First-principles data

ZrTiMn4 (space group F-43m, #216) | LDA (VWN) | magnetic moment 0.33 μB/atom
Rh3Co (space group Pm-3m, #221) | r²SCAN | magnetic moment 1.00 μB/atom
Heusler MnCo2Sn | WC | magnetic moment 1.26 μB/atom; vs observed: saturation moment per atom = 1.24 μB (low temperature compared to Tc, SQUID magnetometry)
L12 CrPt3 (space group Pm-3m, #221) | DFT-LDA | magnetic moment 0.65 μB/atom; vs observed: saturation moment per atom = 0.545 μB (Cu3Au type, 0 K, ordered state)
Nb2Fe (space group I4/mmm, #139) | HSE | magnetic moment 0.28 μB/atom
FeCoRuGe (space group F-43m, #216), SL with (m, n) = (1, 1) | r²SCAN | magnetic moment 1.25 μB/atom; vs observed: FeCoRuGe (F-43m): saturation moment per atom = 1.25 μB (5 K, isothermal magnetisation)
Ni2Cu (space group P-3m1, #164) | WC | magnetic moment 0.31 μB/atom
IrCo2Ni2 (space group P4/m), 1 + 1 superlattice | PBEsol+SOC | magnetic moment 0.89 μB/atom
Zn2VS4 (space group I-4, #82) | optB88-vdW | magnetic moment 0.14 μB/atom
NbMo2Co3 (space group P-6m2) | SOGGA11 | magnetic moment 0.22 μB/atom
NpAlGa (space group P6/mmm, #191), SL with (m, n) = (1, 1) | HSE12s | magnetic moment 1.52 μB/atom
HfVNi2Ge2 (space group Pmm2, #25), SL with (m, n) = (1, 1) | OFR2 | magnetic moment 0.27 μB/atom
VCrPt2 (space group P4/mmm, #123), SL with (m, n) = (2, 2) | GGA-PBEsol | magnetic moment 0.17 μB/atom
FeCl2, atomically thin sheet | DFT-LDA | magnetic moment 1.33 μB/atom
MnCoNi2 (space group P4/mmm, #123) | WC | magnetic moment 1.07 μB/atom
DyCo2BC (space group I4mm, #107) | r2SCAN+SOC | magnetic moment 0.97 μB/atom
TaMnO2F4 (space group P4/mmm, #123), SL with (m, n) = (2, 2) | SCAN+rVV10 (remark: not the ground state) | magnetic moment 0.46 μB/atom
CoTeS (space group Pmn21, #31) | GGA-PBEsol | magnetic moment 0.08 μB/atom
Ti2GaZn3 (space group R-3m) | r²SCAN | magnetic moment 0.40 μB/atom
NbVTe4 (space group P-3m1, #164), SL with (m, n) = (1, 1) | optPBE-vdW | magnetic moment 0.17 μB/atom
NdCd (space group Pm-3m) | r²SCAN (remark: doubtful: the cells may be in different spin or electronic states, so their differences needn't come from the stated change) | magnetic moment 1.93 μB/atom
Zr2Mn2Co2SnPb (space group Pmn21), 2 + 2 superlattice | r²SCAN (remark: doubtful: the cells may be in different spin or electronic states, so their differences needn't come from the stated change) | magnetic moment 1.13 μB/atom
Ca4NiCo3 (space group Pmm2, #25) | BEEF-vdW | magnetic moment 0.32 μB/atom
Ta8MnFeP2 (space group P422, #89), SL with (m, n) = (1, 1) | GGA-PBEsol | magnetic moment 0.08 μB/atom
MnSnNi6 (space group P4/mmm, #123), SL with (m, n) = (1, 1) | r2SCAN+rVV10 | magnetic moment 0.78 μB/atom
MoWFe2Pt4 (space group P4/mmm), 2 + 2 superlattice | LDA+SOC | magnetic moment 0.80 μB/atom
CrFeIrPt (space group Pmm2), 1 + 1 superlattice | MS2 (remark: not the ground state) | magnetic moment 1.57 μB/atom
GdYAl4 (space group F-43m, #216), SL with (m, n) = (1, 1) | GGA-PBEsol | magnetic moment 1.27 μB/atom
Cs2RuI6 (space group Fm-3m, #225) | r2SCAN-L | magnetic moment 0.22 μB/atom
B2 CoFe (space group Pm-3m) | GGA-PBEsol | magnetic moment 2.24 μB/atom; vs observed: saturation moment per atom = 2.4 μB (nearly complete atomic order)
CoAgPtNiAl4 (space group Pmmm, #47), SL with (m, n) = (1, 1) | GGA-PBEsol | magnetic moment 0.05 μB/atom
CrSCl, atomically thin sheet, bilayer, one layer rotated by 180°, Cl directly above Cl | HSE | magnetic moment 1.00 μB/atom